DFT (PBE) run on Mn2SbBi (space group P-6m2) finished: a = 4.200 Å, c lattice constant = 5.716 Å, mass density = 8.378 g/cm3, ⟨dNN⟩ = 2.788 Å
DFT (PBE) run on rock salt titanium mononitride (space group Fm-3m), +0.5% uniaxial strain along [111] finished: a = 4.253 Å, mass density = 5.343 g/cm3, ⟨dNN⟩ = 2.126 Å, shortest Ti–X distance (X in the first shell) = 2.126 Å, first-shell Ti bond distance (max.) = 2.126 Å, mean lateral strain ε_lat = -0.129 % [measured: unstrained TiN (Fm-3m): density 5.43 g/cm³ (theoretical (fully dense) value); unstrained TiN (rock salt, Fm-3m): a = 4.24 Å (300 K)]
DFT (PBEsol) run on Mg3B2O6 (space group Pnnm), +0.75% biaxial strain in the (010) plane finished: a = 4.536 Å, unit-cell parameter b = 5.355 Å, c lattice constant = 8.489 Å, mass density = 3.068 g/cm3, ⟨dNN⟩ = 1.575 Å, shortest Mg–X distance (X in the first shell) = 2.055 Å [measured: Mg3B2O6 (Pnnm): a = 4.497, b = 5.398, c = 8.416 Å (diffraction, on the paper's own axes); unstrained Mg3B2O6 (kotoite, Pnnm): density 3.04 g/cm³ (given as specific gravity)]
DFT (PBE) run on tetragonal cesium superoxide, at 1.5 GPa finished: a = 4.352 Å, c lattice constant = 7.206 Å, mass density = 4.013 g/cm3, ⟨dNN⟩ = 1.876 Å, shortest Cs–X distance (X in the first shell) = 2.929 Å, first-shell Cs bond distance (max.) = 3.150 Å [measured: CsO2 (C11, I4/mmm) at ambient pressure: a = 6.28 Å (face-centred tetragonal cell); CsO2 (I4/mmm) at ambient pressure: density 3.77 g/cm³ (292 K, pycnometry in toluene)]
DFT (PBE) run on Li2PbNAs (space group P4/mmm), -0.5% biaxial strain in the (001) plane finished: a = 4.145 Å, c lattice constant = 4.745 Å, mass density = 6.315 g/cm3, ⟨dNN⟩ = 2.304 Å, shortest Pb–X distance (X in the first shell) = 2.372 Å, first-shell Pb bond distance (max.) = 2.372 Å
DFT (PBE) run on ruthenium cobalt nickel silicide (Ru2CoNiSi8) (space group R3m), at 12 GPa finished: a = 3.745 Å, c lattice constant = 39.21 Å, mass density = 5.697 g/cm3, ⟨dNN⟩ = 2.317 Å, shortest Ru–X distance (X in the first shell) = 2.356 Å, first-shell Ru bond distance (max.) = 2.460 Å
DFT (PBE) run on copper bismuth sulfide (Cu3BiS3) (space group P212121), -2.4% biaxial strain in the (100) plane finished: a = 7.050 Å, unit-cell parameter b = 7.535 Å, c lattice constant = 10.16 Å, mass density = 6.104 g/cm3, ⟨dNN⟩ = 2.301 Å, shortest S–X distance (X in the first shell) = 2.228 Å [measured: Cu3BiS3 (P212121): a = 6.716, b = 7.723, c = 10.395 Å (diffraction, on the paper's own axes); unstrained Cu3BiS3 (wittichenite, P212121): density 6.19 g/cm³ (calculated from X-ray cell)]
DFT (PBEsol) run on SrSnBi2 intermetallic (space group I4/mmm), -1.6% uniaxial strain along [110] finished: a = 4.794 Å, c lattice constant = 20.92 Å, mass density = 8.629 g/cm3, ⟨dNN⟩ = 3.364 Å, shortest Bi–X distance (X in the first shell) = 3.362 Å, first-shell Bi bond distance (max.) = 3.628 Å